- ScGaO$_3$ (scandium gallium oxide) (I4/mcm): MACE-MPA-0+D3(BJ) (machine-learned potential) cell volume per atom 10.4 Å^3/atom
- RhCo$_2$Ag intermetallic (P3m1): PW91 cell volume per atom 13.6 Å^3/atom
- Ge1 N2 O1 Si1 (P2$_1$), -1.5% (010) biaxial strain: MACE-MPA-0 (machine-learned potential) cell volume per atom 12.9 Å^3/atom
- CoAg$_2$ intermetallic (Fm$\bar{3}$m): DFT-PBEsol cell volume per atom 17.2 Å^3/atom
- Fe2 Ge2 O5 (P$\bar{3}$m1): rev-vdW-DF2 cell volume per atom 12.1 Å^3/atom
- As1 Ga3 P1 Sb1 (P3m1), -0.75% (0001) biaxial strain: PET-OMat-S (machine-learned potential) cell volume per atom 24.5 Å^3/atom
- O2 Si1 (P4$_1$2$_1$2), at a pressure of 6 GPa: non-SCC DFTB (tight binding) cell volume per atom 10.3 Å^3/atom; vs measured: O2 Si1 (P3221) at ambient pressure: volume = 12.54 Å³/atom (diffraction)
- Sn4S7Se (R3m), -2% uniaxial strain along [0001]: PET-OMAD-S+D3(BJ) (machine-learned potential) cell volume per atom 21.8 Å^3/atom
- Ti$_2$Ta$_2$NbCo$_5$ intermetallic (P4/mmm), -3% (110) biaxial strain: DFT-PBE cell volume per atom 13.5 Å^3/atom
- MgCr$_2$Te$_4$ (magnesium chromium telluride) (Fd$\bar{3}$m), at a pressure of 5 GPa: r2SCAN+rVV10 cell volume per atom 25.7 Å^3/atom
- Au$_2$In$_6$Sn intermetallic (P$\bar{3}$m1), 17% unlike-species pairs, P$\bar{3}$m1 ordering: DFT-PBEsol cell volume per atom 25.3 Å^3/atom
- VFeP (F-43m): DFT-r2SCAN cell volume per atom 12.4 Å^3/atom